Computed values

| crystal | space group | case | expt. | method | result |
|---|---|---|---|---|---|
| La$_{4}$Si$_{3}$(100) surface | No. 220 | - | - | r2SCAN | surface energy σ 0.96 J/m^2 |
| Sc8Hf3TaN12 | P63/mmc | - | - | r2SCAN+DMFT at 600 K with no U on the anions | ratio of DMFT to DFT optical spectral weight up to 0.5 eV 100 %; light transmittance τ$_{v}$ (10 nm film, DMFT) 67 %; fraction of incident solar energy absorbed by the flat metal surface in DMFT 54 %; absorption coefficient at a wavelength of 633 nm from dynamical mean-field theory 27.9 per μm; reflectivity at 633 nm (DMFT) 28 %; paramagnetic gap from the DMFT optics calculation 0.0 eV |
| Sc$_{6}$Ti$_{2}$N$_{7}$ | No. 225 | - | - | r2SCAN | 300 K resistivity of 8-nm-wide square nanowires calculated with the r²SCAN functional 45.8 μΩ·cm |
| CaTa$_{3}$O$_{6}$ | No. 71 | - | - | r2SCAN | difference in reflectivity between polarization directions at a wavelength of 555 nm 8 points |
| AcAlS$_{3}$ | No. 62 | - | - | r2SCAN | volume per atom 21.3 Å³ per atom |
| Sr$_{3}$LaAgMn$_{2}$O$_{9}$ | No. 143 | - | - | r2SCAN+U | computed smallest direct band-gap energy E$_{g}$,dir 2.10 eV |
| β-As$_{2}$Te$_{3}$ | - | - | As2Te3 (C2/m): volume 28.47 Å³/atom (diffraction) | HSE06+D3 | volume per atom 28.4 Å³ per atom |
| KMn$_{2}$FeO$_{6}$ | No. 12 | - | - | r2SCAN+U | shear modulus μ 36 GPa; E 92 GPa |
| Mn$_{5}$Fe$_{2}$H$_{12}$ | No. 146 | - | - | r2SCAN | formation enthalpy -0.04 eV atom⁻¹ |
| BaLa$_{3}$LuSi$_{3}$O$_{13}$ | No. 4 | - | - | r2SCAN | density ρ 5.82 g/cm3; energy relative to competing phases 18 meV atom⁻¹; atomization energy per atom 6.81 eV atom⁻¹ |
| GeIrSe(100) surface | No. 14 | - | - | r2SCAN+rVV10 | surface energy σ 1.08 J/m^2 |
| Na$_{4}$RuSi | No. 129 | - | - | r2SCAN, from the optical spectrum | ħω_p (Drude) 3.81 eV |
| Ba$_{4}$HfW$_{2}$O$_{12}$ | No. 166 | temperature: 300 | - | Boltzmann equation in PET-MAD, on a structure that the potential relaxed and DFT didn't | κ$_{C}$/(κ$_{P}$ + κ$_{C}$) at 300 K (phonon BTE, ML potential) 11.90 %; relative weight of the four-phonon channel in the scattering of phonons that carry heat, from MLIP-based Boltzmann transport at 300 K 7.2 %; MFP below which phonons contribute 50% of κ$_{lat}$ at 300 K (ML potential, BTE) 13.0 nm; BTE-calculated a-axis lattice thermal conductivity κ$_{L}$ at T = 300 K using a machine learning potential (MLP) 3.94 W/m·K; lattice thermal conductivity along the b axis at 300 K from the Boltzmann transport equation with a machine-learning potential 3.94 W/m·K; κ$_{ph}$ ∥ c (300 K, BTE, ML potential) 2.46 W/m·K |
| BAsO$_{3}$ | No. 19 | - | - | G0W0 with spin-orbit coupling | computed bandgap energy 7.77 eV |
| CsAlTe$_{2}$ | No. 140 | - | - | r2SCAN+rVV10 | density ρ 4.72 g/cm3; atomization energy per atom 3.36 eV atom⁻¹ |
| AlWO4 | C2/m | (100) surface | - | r2SCAN | surface energy σ 1.72 J/m^2 |
| delafossite AgScO2 | R-3m | wavelength: 193 | - | HSE06 | n(193 nm, HSE06) 1.78; birefringence at 193 nm from the HSE06 band structure 0.266 |
| Sr2PH | P21/c | - | - | r2SCAN+rVV10 | density ρ 3.51 g/cm3; energy relative to competing phases 7 meV atom⁻¹; atomization energy per atom 3.52 eV atom⁻¹ |
| KAu$_{11}$Ga$_{20}$ | No. 123 | - | - | r2SCAN+rVV10 | formation enthalpy -0.22 eV atom⁻¹ |
| KGa$_{3}$Al$_{2}$SnP$_{6}$ | No. 156 | - | - | HSE06 | κ$_{L}$ along a at 300 K (HSE06, BTE) 17.89 W/m·K; lattice thermal conductivity κ$_{b}$ at 300 K from HSE06 BTE calculations 17.89 W/m·K; κ$_{L}$ along c at 300 K (HSE06, phonon BTE) 2.45 W/m·K; phonon mean-free-path at a normalised accumulated thermal conductivity of 0.5 at 300 K (Peierls–Boltzmann equation, HSE06) 56.2 nm; direction-averaged LTC in the isotopically pure limit at 300 K (phonon BTE at the HSE06 level) 13.39 W/m·K; four-phonon scattering fraction for heat-carrying phonons at 300 K (BTE, HSE06) 10.2 % |
| Mg$_{2}$Hg(111) surface | No. 129 | - | - | r2SCAN | surface energy σ 0.59 J/m^2 |
| MoO3 | C2/m | - | MoO3 (Pnma): optical gap 3.05 eV (direct edge, optical spectra) | HSE06 | computed bandgap energy 4.33 eV |
| Ti$_{2}$O$_{2}$N | No. 12 | wavelength: 555, thickness: 200 | - | PBEsol | a* (CIE 1976 L*a*b*) 2; CIELAB b* 1; CIELAB chroma 2; α$_{sol}$ (flat surface) 63 %; visible light transmission (VLT) at 200 nm film thickness 2 %; width of the hyperbolic energy window 0.20 eV |
| vaterite-type TmBO$_{3}$ | No. 15 | - | - | r2SCAN | formation enthalpy -3.43 eV atom⁻¹ |
| CsKAs | No. 166 | - | - | r2SCAN | compression modulus 17 GPa |
| rhombohedral LuSb₃O₆ | R-3 | - | - | r2SCANh | computed bandgap energy 3.62 eV |
| β-ZnP$_{2}$O$_{6}$ | - | - | volume 13.17 Å³/atom (293 K, diffraction) | HSE06 | volume per atom 13.8 Å³ per atom |
| Ba7SrCaSi12O15(CN2)6N8 | P1 | - | - | PBE0 | computed smallest direct band-gap energy E$_{g}$,dir 5.68 eV; bandgap calculated with spin–orbit coupling (SOC) 5.59 eV; density ρ 3.55 g/cm3; energy relative to competing phases 27 meV atom⁻¹ |
| SrCu2O3 | Cmmm | - | - | r2SCAN+U | formation enthalpy -1.59 eV atom⁻¹ |
| InBP$_{2}$ | No. 122 | temperature: 300, bands: hse06, carriers: holes, doping: 19 | - | AMSET without the carriers' screening of phonons (r2SCAN's bands fitted to HSE06's, with spin-orbit coupling) | hole mobility at 300 K (AMSET) 193 cm²/(V s); AMSET-calculated p-type mobility at 300 K along the axis with the second-highest mobility 185 cm²/(V s); Fröhlich scattering fraction for holes in the impurity-free crystal at 300 K 86 %; 1/τ$_{POP}$ (holes, pure crystal, 300 K) 15.6 per ps; AMSET carrier mobility at a p-type doping level of 10¹⁹ cm⁻³ and T = 300 K 86 cm²/(V s); hole conductivity σ$_{p}$ from AMSET (10¹⁹ holes/cm³, 300 K) 138 S/cm |
| Nd$_{2}$BiN$_{2}$ | No. 139 | - | - | r2SCAN+rVV10, from the Fermi surface | average Drude plasma frequency 4.15 eV |
| BiMnTiO$_{5}$ | No. 55 | - | - | r2SCAN+U | density ρ 6.63 g/cm3 |